Simulation summary

Q: What does PBEsol give for CsNa2VO4 [I-42m]?
A: The a-axis length is 5.869 angstrom, the lattice constant c is 7.688 angstrom, the ρ is 3.684 g/cc and the mean NN distance is 2.035 angstrom.

Task: estimate the r2SCAN result for ZrPd6Bi [No. 123].
Answer: a-axis length 4.044 angstrom, lattice constant c 8.135 angstrom, ρ 11.72 g/cc and mean NN distance 2.815 angstrom

Task: estimate the r2SCAN+rVV10 result for Sn2PtSe6 [No. 12].
Answer: a-axis length 13.72 angstrom, cell length b 3.799 angstrom, lattice constant c 8.809 angstrom, ρ 6.744 g/cc, mean NN distance 2.600 angstrom and conventional unit-cell parameter β 103.6 deg

Q: What does r2SCAN+rVV10 give for Ti4PtS10 [C2/m] (+1% biaxial strain in the (001) plane)?
A: The a-axis length is 29.55 angstrom, the cell length b is 3.484 angstrom, the lattice constant c is 5.693 angstrom, the ρ is 4.007 g/cc, the mean NN distance is 2.412 angstrom and the minimum distance from Ti to its nearest neighbors is 2.412 angstrom.

Q: What does r2SCAN give for Si7C [No. 6] (at 10 GPa)?
A: The a-axis length is 5.896 angstrom, the cell length b is 3.516 angstrom, the lattice constant c is 6.170 angstrom, the ρ is 2.708 g/cc, the mean NN distance is 2.085 angstrom and the minimum distance from C to its nearest neighbors is 1.897 angstrom.

Q: What does r2SCAN give for YSc2Pd3 [No. 123] (at 5 GPa)?
A: The a-axis length is 3.297 angstrom, the lattice constant c is 10.10 angstrom, the ρ is 7.536 g/cc, the mean NN distance is 2.832 angstrom, the minimum distance from Sc to its nearest neighbors is 2.786 angstrom and the first-shell Sc bond distance (max.) is 2.838 angstrom.

Task: estimate the r2SCAN result for Lu2NiIrAl4 [No. 38] (+3% biaxial strain in the (010) plane).
Answer: a-axis length 7.146 angstrom, cell length b 3.964 angstrom, lattice constant c 10.22 angstrom, ρ 8.131 g/cc, mean NN distance 2.580 angstrom and minimum distance from Ni to its nearest neighbors 2.470 angstrom

Task: estimate the PBEsol result for Na2FeC5N6H4O3 [No. 58] (-2% biaxial strain in the (001) plane).
Answer: a-axis length 5.908 angstrom, cell length b 11.92 angstrom, lattice constant c 15.74 angstrom, ρ 1.785 g/cc, mean NN distance 1.256 angstrom and minimum distance from Na to its nearest neighbors 2.452 angstrom
In the lab, Na2FeC5N6H4O3 (Pnnm) shows a = 6.22 Å (X-ray rotation photographs, on the paper's own axes). In the lab, unstrained Na2FeC5N6H4O3 (orthorhombic, Pnnm) shows a density of 1.687 g/cm³ (298 K).